PBE predicts that ScLuAl2O6 (P-3m1) (on the lattice of YLuAl2O6) has a computed Eg (direct) of 3.843 eV.

HSE06@PBE gives a nanosheet of ZrPtS2Se2 a computed Eg (direct) of 1.589 eV.

PBEsol predicts that Al2PAs (R3m) (+0.75% biaxial strain in the (11-20) plane) has a computed Eg (direct) of 2.070 eV.

r2SCANh gives rhombohedral ordered In0.4Ga0.6P0.2As0.8 (R3m) a computed Eg (direct) of 0.901 eV.

PBE gives tetragonal NaMgSb (P4/nmm) (-3.6% (001) biaxial strain, out-of-plane dimension fixed) a computed Eg (direct) of 1.143 eV.

Experimentally, SrS (Fm-3m) has a smallest direct gap of 4.83 eV (NaCl type, single crystal, 2 K, direct gap at X point). HSE06@PBE predicts that B1 SrS has a computed Eg (direct) of 4.077 eV.

HSE06@PBE predicts that triclinic ordered In1.25Ga0.75O3 (P1) has a computed Eg (direct) of 2.659 eV.

PBE0@PBE predicts that rhombohedral InAlO3 (R-3c) (in the unit cell of YAlO3) has a computed Eg (direct) of 4.146 eV.

PBE0 predicts that monoclinic InGaScAlO6 (Cm) (+2.4% isotropic strain within the (001) plane) has a computed Eg (direct) of 5.026 eV.

WC predicts that a nanosheet of TiSn3S8 has a computed Eg (direct) of 0.939 eV.

PBEsol predicts that trigonal ScIn2BN4 (P3m1) has a computed Eg (direct) of 0.754 eV.

HSE03 predicts that trigonal Mg2CdZn3O6 (P3m1) (+2.4% isotropic strain within the (11-20) plane) has a computed Eg (direct) of 2.476 eV.

In the lab, CdCl2 (R-3m) shows a band gap of 6.4 eV (single crystal, near-normal-incidence reflectance). WC predicts that hexagonal CdCl2 (P63mc) has a computed Eg (direct) of 3.414 eV.

revPBE predicts that tetragonal HfGeZr2O8 (P-42m) has a computed Eg (direct) of 3.807 eV.

mBJ predicts that tetragonal PbAl2SnO6 (I-42m) has a computed Eg (direct) of 2.447 eV.

HSEsol gives CdPb3TeSe3 (Cm) (remark: doubtful: the gap is so narrow that the bands may be crossed or inverted) a computed Eg (direct) of 0.723 eV.

HSE06 predicts that orthorhombic SrCaTiSnO6 (Pmmm) has a computed Eg (direct) of 4.612 eV.

r2SCAN gives a sheet of WMoS2Se2 a computed Eg (direct) of 1.600 eV.

r2SCAN predicts that monoclinic ordered Sn0.25Si0.75O2 (C2/m) has a computed Eg (direct) of 4.180 eV.

PBE+D3(BJ) predicts that W2Mo2S3Se5 (Pm) has a computed Eg (direct) of 1.137 eV.

GW (G₀W₀@PBE) gives orthorhombic HfPbO4 (Cmmm) a computed Eg (direct) of 1.730 eV.

HSE06@PBE predicts that rhombohedral Y2AlN3 (R3) has a computed Eg (direct) of 3.649 eV.

HSE06@PBE predicts that Ga4Al2SbPAs4 (C2) (+2% biaxial strain in the (001) plane, other dimensions held) has a computed Eg (direct) of 1.075 eV.

PBEsol gives tetragonal BaSr2Sn3O9 (P4/mmm) (+0.8% isotropic strain within the (001) plane) a computed Eg (direct) of 1.722 eV.

GW (G₀W₀@PBE) predicts that rhombohedral Sb2Se2Te (R-3m) (+3% isotropic strain within the (0001) plane) has a computed Eg (direct) of 0.252 eV.

SCAN gives Cd3AlGaSnO8 (Cm) (+2% biaxial strain in the (010) plane) a computed Eg (direct) of 0.869 eV.

Measurements on In6Se7 (P21/m) find a smallest direct gap of 0.81 eV (20 K, microthermoreflectance). HSE06@PBE predicts that monoclinic In6Se7 (P21/m) (remark: doubtful: the step to a band edge, which was taken from another method's bands, may not hold here) has a computed Eg (direct) of 0.565 eV.

Experimentally, MgGeN2 (Pna21) has a band gap of 4.28 eV (film, optical transmittance). GW (G₀W₀@PBE) gives trigonal MgGeN2 (P3m1) (+6.75% shear deformation between [1-100] and [0001]) a computed Eg (direct) of 1.230 eV.

revPBE gives tetragonal TaO2H (P4/mmm) a computed Eg (direct) of 1.655 eV.

PBE predicts that a nanosheet of InSbTe3 (+0.75% in-plane biaxial strain) has a computed Eg (direct) of 1.024 eV.

As measured, unstrained TiO2 (anatase, I41/amd) has a smallest direct gap of 3.5 eV. GW (G₀W₀@PBEsol) predicts that anatase TiO2 (-0.5% strain applied along the [110] axis) has a computed Eg (direct) of 3.962 eV.

In the lab, Cd0.5Zn0.5S0.5Se0.5 (wurtzite, P63mc) shows a band gap of 2.45 eV (film, 300 K, optical transmission). PBEsol gives trigonal ordered Cd0.5Zn0.5S0.5Se0.5 (P3m1) (+0.75% isotropic strain within the (0001) plane) a computed Eg (direct) of 0.751 eV.